Within HSE06 hybrid DFT, copper aluminum disulfide (I-42d, #122) is found to have a calculated band gap E_g with spin–orbit coupling (SOC) of 3.13 eV. As measured, CuAlS2 (chalcopyrite, I-42d) has a band gap of 3.49 eV (300 K, direct, electroreflectance).
lanthanum aluminate (R-3c, #167) was studied in HSE06 hybrid DFT, where its calculated band gap E_g with spin–orbit coupling (SOC) equals 5.24 eV. As measured, it has a band gap of 5.6 eV (single crystal, optical measurement).